{"compound": "Zr6WPd", "space_group": "I4/mmm, no. 139", "method": "PBEsol", "volume [A^3/atom]": 20.1}
{"compound": "Lu4ZrAg5", "space_group": "P4/mmm, no. 123", "method": "r2SCAN", "ρ [g/cm3]": 10.18, "mean nearest-neighbour (NN) spacing [angstrom]": 3.035, "unit cell dimension a [angstrom]": 3.507, "cell length c [angstrom]": 17.65, "Lu-site bond length averaged over the 8 nearest neighbours [angstrom]": 3.055}
{"compound": "Ca2Fe2Ge2N", "space_group": "C2/m, no. 12", "method": "MS-PBEl", "remark": "doubtful: it includes the strain energy of another functional's geometry", "enthalpy of formation [eV atom⁻¹]": -0.45}
{"compound": "C8H4N2S2", "space_group": "P2_1/c, no. 14", "system": "P = 4.5 GPa", "method": "r²SCAN+D4", "harmonic average of the effective mass of holes over crystal directions [m0]": 1.731}
{"compound": "In5Sn3", "space_group": "P4/mmm", "method": "PBEsol", "remark": "without LO-TO splitting", "highest-frequency Γ mode without LO–TO splitting [cm⁻¹]": 113}
{"compound": "NaCuSe", "space_group": "P63/mmc", "method": "r2SCAN", "enthalpy of formation [eV atom⁻¹]": -0.75}
{"compound": "TaAu3Ni", "space_group": "C2/c, no. 15", "method": "PET-OMat-S (machine-learned potential)", "volume [A^3/atom]": 16.4}
{"compound": "InS", "space_group": "Pnnm", "method": "r2SCAN", "volume [A^3/atom]": 24.8, "experiment": "volume = 23.29 Å³/atom (diffraction)"}